- InN [Pbam], temperature: 300: Boltzmann equation in r²SCAN (remark: without scattering by electrons) directionally averaged lattice thermal conductivity κL at 300 K from the r2SCAN phonon BTE 59.56 W/m-K, lattice thermal conductivity along the least conductive direction at 300 K (BTE, r2SCAN) 48.46 W/m-K, max/min LTC anisotropy at 300 K (DFT-r2SCAN + BTE) 1.55 [measured: InN (P63mc): thermal conductivity = 1.2 W/(cm K), or 120 W/(m K)]
- YSi9O2 [P-3m1], temperature: 300: Boltzmann equation in r²SCAN directionally averaged lattice thermal conductivity κL at 300 K from the r2SCAN phonon BTE 18.83 W/m-K, r2SCAN phonon thermal conductivity κph in the direction of poorest heat conduction at 300 K 8.61 W/m-K, lattice thermal conductivity anisotropy κ_max/κ_min at 300 K (r2SCAN) 2.8, mean phonon Γ/ω (r2SCAN, 300 K) 1.0 %, wave-like tunneling fraction of the lattice thermal conductivity at 300 K from the Boltzmann transport equation with r2SCAN 3.20 %
- Sr6AuAl7O16 [I-42d], temperature: 300: Boltzmann equation in r²SCAN directionally averaged lattice thermal conductivity κL at 300 K from the r2SCAN phonon BTE 2.76 W/m-K, lattice thermal conductivity along the least conductive direction at 300 K (BTE, r2SCAN) 2.67 W/m-K, max/min LTC anisotropy at 300 K (DFT-r2SCAN + BTE) 1.10, mean phonon Γ/ω (r2SCAN, 300 K) 1.8 %, wave-like tunneling fraction of the lattice thermal conductivity at 300 K calculated with r2SCAN 21 %
- zincblende cadmium sulfide [F-43m], temperature: 300: Boltzmann equation in r²SCAN+rVV10 directionally averaged lattice thermal conductivity κL at 300 K from the r2SCAN phonon BTE 12.75 W/m-K, lattice thermal conductivity along the least conductive direction at 300 K (BTE, r2SCAN) 12.75 W/m-K, max/min LTC anisotropy at 300 K (DFT-r2SCAN + BTE) 1.00, mode-averaged phonon linewidth normalized by frequency at 300 K in r2SCAN with van der Waals corrections 0.9 %, wave-like tunneling fraction of the lattice thermal conductivity at 300 K from the Boltzmann transport equation with r2SCAN 0.64 % [measured: CdS (P63mc): thermal conductivity = 20 W/(m K) (300 K, approximate)]
- magnesium hydride [P-3m1], temperature: 300: Boltzmann equation in r²SCAN+rVV10 directionally averaged lattice thermal conductivity κL at 300 K from the r2SCAN phonon BTE 25.80 W/m-K, lattice thermal conductivity along the least conductive direction at 300 K (BTE, r2SCAN) 3.84 W/m-K, lattice thermal conductivity anisotropy κ_max/κ_min at 300 K (dispersion-corrected r2SCAN) 9.6, mode-averaged phonon linewidth normalized by frequency at 300 K in r2SCAN with van der Waals corrections 1.5 %, wave-like tunneling fraction of the lattice thermal conductivity at 300 K from the Boltzmann transport equation with r2SCAN 0.00 %
- Ba4Mn2O7 [Cmce], temperature: 300: Boltzmann equation in r²SCAN (remark: without scattering by spins) directionally averaged lattice thermal conductivity κL at 300 K from the r2SCAN phonon BTE 5.36 W/m-K, lattice thermal conductivity along the least conductive direction at 300 K (BTE, r2SCAN) 4.55 W/m-K, max/min LTC anisotropy at 300 K (DFT-r2SCAN + BTE) 1.27
- Li2Cu7V3Te12 [Cmm2], temperature: 300: Boltzmann equation in r²SCAN+rVV10 directionally averaged lattice thermal conductivity κL at 300 K from the r2SCAN phonon BTE 1.03 W/m-K, lattice thermal conductivity along the least conductive direction at 300 K (BTE, r2SCAN) 0.66 W/m-K, max/min LTC anisotropy at 300 K (DFT-r2SCAN + BTE) 2.10, mean ratio of phonon line width to phonon frequency at 300 K (DFT-BTE, r2SCAN) 3.26 %
- MgAl2Te4 [R-3m], temperature: 300: Boltzmann equation in r²SCAN+rVV10 directionally averaged lattice thermal conductivity κL at 300 K from the r2SCAN phonon BTE 6.46 W/m-K, κ_lat along the lowest-conductivity axis (T = 300 K, r2SCAN+rVV10) 1.35 W/m-K, lattice thermal conductivity anisotropy κ_max/κ_min at 300 K (dispersion-corrected r2SCAN) 6.7, mode-averaged phonon linewidth normalized by frequency at 300 K in r2SCAN with van der Waals corrections 1.3 %, wave-like tunneling fraction of the lattice thermal conductivity at 300 K from the Boltzmann transport equation with r2SCAN 1.00 %
- AlN [F-43m], temperature: 300, grain: 20: Boltzmann equation in r²SCAN+rVV10 directionally averaged lattice thermal conductivity κL at 300 K from the r2SCAN phonon BTE 321.45 W/m-K, lattice thermal conductivity along the least conductive direction at 300 K (BTE, r2SCAN) 321.45 W/m-K, max/min LTC anisotropy at 300 K (DFT-r2SCAN + BTE) 1.00, mean ratio of phonon line width to phonon frequency at 300 K (DFT-BTE, r2SCAN) 0.17 %, wave-like tunneling fraction of the lattice thermal conductivity at 300 K from the Boltzmann transport equation with r2SCAN 0.58 %, average lattice thermal conductivity at 300 K for a grain size of 20 nm (r2SCAN+rVV10) 40.1 W/m-K [measured: AlN (P63mc): thermal conductivity = 285 W/(m K) (295 K)]
- NaBiTe2 [Fd-3m], temperature: 300: Boltzmann equation in r²SCAN+rVV10 directionally averaged lattice thermal conductivity κL at 300 K from the r2SCAN phonon BTE 1.19 W/m-K, lattice thermal conductivity along the least conductive direction at 300 K (BTE, r2SCAN) 1.19 W/m-K, max/min LTC anisotropy at 300 K (DFT-r2SCAN + BTE) 1.00, mean ratio of phonon line width to phonon frequency at 300 K (DFT-BTE, r2SCAN) 4.24 % [measured: NaBiTe2 (alloy, Fm-3m): thermal conductivity = 0.64 W/(m K) (300 K)]
- willemite-type zinc germanate, temperature: 300: Boltzmann equation in r²SCAN directionally averaged lattice thermal conductivity κL at 300 K from the r2SCAN phonon BTE 4.69 W/m-K, lattice thermal conductivity along the least conductive direction at 300 K (BTE, r2SCAN) 3.56 W/m-K, max/min LTC anisotropy at 300 K (DFT-r2SCAN + BTE) 1.96, mean phonon Γ/ω (r2SCAN, 300 K) 1.7 %
- Tl2Ba2Mg11Sb2F34 [P-1], temperature: 300: Boltzmann equation in r²SCAN directionally averaged lattice thermal conductivity κL at 300 K from the r2SCAN phonon BTE 1.32 W/m-K, lattice thermal conductivity along the least conductive direction at 300 K (BTE, r2SCAN) 1.17 W/m-K, max/min LTC anisotropy at 300 K (DFT-r2SCAN + BTE) 1.22, mean phonon Γ/ω (r2SCAN, 300 K) 4.0 %, wave-like tunneling fraction of the lattice thermal conductivity at 300 K from the Boltzmann transport equation with r2SCAN 54.88 %
- thallium(III) bromide [Cccm], temperature: 300: Boltzmann equation in r²SCAN directionally averaged lattice thermal conductivity κL at 300 K from the r2SCAN phonon BTE 0.40 W/m-K, lattice thermal conductivity along the least conductive direction at 300 K (BTE, r2SCAN) 0.30 W/m-K, max/min LTC anisotropy at 300 K (DFT-r2SCAN + BTE) 1.64, mean phonon Γ/ω (r2SCAN, 300 K) 7.1 %
- Cs4Hg3ZnGa4Te12 [C2/c], temperature: 300: Boltzmann equation in r²SCAN directionally averaged lattice thermal conductivity κL at 300 K from the r2SCAN phonon BTE 0.32 W/m-K, lattice thermal conductivity along the least conductive direction at 300 K (BTE, r2SCAN) 0.18 W/m-K, max/min LTC anisotropy at 300 K (DFT-r2SCAN + BTE) 2.14, mean phonon Γ/ω (r2SCAN, 300 K) 4.6 %, wave-like tunneling fraction of the lattice thermal conductivity at 300 K calculated with r2SCAN 38 %
- LuVRh2SbAs [P-4m2], temperature: 300: Boltzmann equation in r²SCAN directionally averaged lattice thermal conductivity κL at 300 K from the r2SCAN phonon BTE 9.15 W/m-K, lattice thermal conductivity along the least conductive direction at 300 K (BTE, r2SCAN) 8.31 W/m-K, max/min LTC anisotropy at 300 K (DFT-r2SCAN + BTE) 1.15, mean ratio of phonon line width to phonon frequency at 300 K (DFT-BTE, r2SCAN) 0.69 %, wave-like tunneling fraction of the lattice thermal conductivity at 300 K from the Boltzmann transport equation with r2SCAN 0.82 %
- BeF2 [Cmc21], temperature: 300: Boltzmann equation in r²SCAN+rVV10 directionally averaged lattice thermal conductivity κL at 300 K from the r2SCAN phonon BTE 13.20 W/m-K, lattice thermal conductivity along the least conductive direction at 300 K (BTE, r2SCAN) 1.68 W/m-K, lattice thermal conductivity anisotropy κ_max/κ_min at 300 K (dispersion-corrected r2SCAN) 16.3, mode-averaged phonon linewidth normalized by frequency at 300 K in r2SCAN with van der Waals corrections 1.6 %, wave-like tunneling fraction of the lattice thermal conductivity at 300 K from the Boltzmann transport equation with r2SCAN 1.00 %
- ThIrSb [F-43m], temperature: 300: Boltzmann equation in r²SCAN directionally averaged lattice thermal conductivity κL at 300 K from the r2SCAN phonon BTE 1.71 W/m-K, lattice thermal conductivity along the least conductive direction at 300 K (BTE, r2SCAN) 1.71 W/m-K, max/min LTC anisotropy at 300 K (DFT-r2SCAN + BTE) 1.00, mean ratio of phonon line width to phonon frequency at 300 K (DFT-BTE, r2SCAN) 4.84 %, wave-like tunneling fraction of the lattice thermal conductivity at 300 K from the Boltzmann transport equation with r2SCAN 8.37 %
- Au4InGa3O8 [P6_3/mmc], temperature: 300, grain: 50: Boltzmann equation in r²SCAN directionally averaged lattice thermal conductivity κL at 300 K from the r2SCAN phonon BTE 12.18 W/m-K, lattice thermal conductivity along the least conductive direction at 300 K (BTE, r2SCAN) 10.64 W/m-K, max/min LTC anisotropy at 300 K (DFT-r2SCAN + BTE) 1.44, mean ratio of phonon line width to phonon frequency at 300 K (DFT-BTE, r2SCAN) 1.69 %, average lattice thermal conductivity at 300 K for a grain size of 50 nm (r2SCAN) 5.3 W/m-K
- Na2Ga3N3H2 [R3m], temperature: 300: Boltzmann equation in r²SCAN directionally averaged lattice thermal conductivity κL at 300 K from the r2SCAN phonon BTE 22.22 W/m-K, r2SCAN phonon thermal conductivity κph in the direction of poorest heat conduction at 300 K 5.41 W/m-K, lattice thermal conductivity anisotropy κ_max/κ_min at 300 K (r2SCAN) 5.7, mean phonon Γ/ω (r2SCAN, 300 K) 1.0 %, wave-like tunneling fraction of the lattice thermal conductivity at 300 K from the Boltzmann transport equation with r2SCAN 0.63 %
- half-Heusler ZrNiGe [F-43m], temperature: 300, grain: 20: Boltzmann equation in r²SCAN+rVV10 directionally averaged lattice thermal conductivity κL at 300 K from the r2SCAN phonon BTE 21.38 W/m-K, lattice thermal conductivity along the least conductive direction at 300 K (BTE, r2SCAN) 21.38 W/m-K, max/min LTC anisotropy at 300 K (DFT-r2SCAN + BTE) 1.00, mean ratio of phonon line width to phonon frequency at 300 K (DFT-BTE, r2SCAN) 0.44 %, wave-like tunneling fraction of the lattice thermal conductivity at 300 K from the Boltzmann transport equation with r2SCAN 0.37 %, average lattice thermal conductivity at 300 K for a grain size of 20 nm (r2SCAN+rVV10) 7.1 W/m-K
- B3 beryllium telluride, temperature: 300: Boltzmann equation in r²SCAN+rVV10 directionally averaged lattice thermal conductivity κL at 300 K from the r2SCAN phonon BTE 83.42 W/m-K, κ_lat along the lowest-conductivity axis (T = 300 K, r2SCAN+rVV10) 83.4 W/m-K, max/min LTC anisotropy at 300 K (DFT-r2SCAN + BTE) 1.00, mean ratio of phonon line width to phonon frequency at 300 K (DFT-BTE, r2SCAN) 0.20 %, wave-like tunneling fraction of the lattice thermal conductivity at 300 K from the Boltzmann transport equation with r2SCAN 0.26 %
- Ba3LaAlTiO8 [Pc], temperature: 300: Boltzmann equation in r²SCAN directionally averaged lattice thermal conductivity κL at 300 K from the r2SCAN phonon BTE 1.22 W/m-K, lattice thermal conductivity along the least conductive direction at 300 K (BTE, r2SCAN) 1.05 W/m-K, max/min LTC anisotropy at 300 K (DFT-r2SCAN + BTE) 1.27, mean phonon Γ/ω (r2SCAN, 300 K) 4.1 %, wave-like tunneling fraction of the lattice thermal conductivity at 300 K from the Boltzmann transport equation with r2SCAN 34.49 %
- ZnSi4C3N2 [I-4m2], temperature: 300, grain: 20: Boltzmann equation in r²SCAN directionally averaged lattice thermal conductivity κL at 300 K from the r2SCAN phonon BTE 98.22 W/m-K, lattice thermal conductivity along the least conductive direction at 300 K (BTE, r2SCAN) 52.22 W/m-K, max/min LTC anisotropy at 300 K (DFT-r2SCAN + BTE) 2.32, mean ratio of phonon line width to phonon frequency at 300 K (DFT-BTE, r2SCAN) 0.33 %, wave-like tunneling fraction of the lattice thermal conductivity at 300 K from the Boltzmann transport equation with r2SCAN 0.17 %, average lattice thermal conductivity at 300 K for a grain size of 20 nm (r2SCAN) 16.0 W/m-K
- cubic yttrium oxyfluoride [F-43m], temperature: 300, grain: 20: Boltzmann equation in r²SCAN directionally averaged lattice thermal conductivity κL at 300 K from the r2SCAN phonon BTE 13.74 W/m-K, lattice thermal conductivity along the least conductive direction at 300 K (BTE, r2SCAN) 13.74 W/m-K, max/min LTC anisotropy at 300 K (DFT-r2SCAN + BTE) 1.00, mean ratio of phonon line width to phonon frequency at 300 K (DFT-BTE, r2SCAN) 2.40 %, wave-like tunneling fraction of the lattice thermal conductivity at 300 K from the Boltzmann transport equation with r2SCAN 3.00 %, average lattice thermal conductivity at 300 K for a grain size of 20 nm (r2SCAN) 6.6 W/m-K